- Sn<sub>3</sub>Si<sub>2</sub>GeO<sub>12</sub> [P2], at 10 GPa: PBE (remark: without LO-TO splitting) maximum zone-center phonon frequency (no LO-TO splitting) 985 1/cm
- Sb<sub>2</sub>S<sub>3</sub> [C2/m]: PBE+D3(BJ) atomic volume 24 Å^3/atom; vs experimental value: Sb2S3 (Pnma): volume 24.25 Å³/atom (diffraction)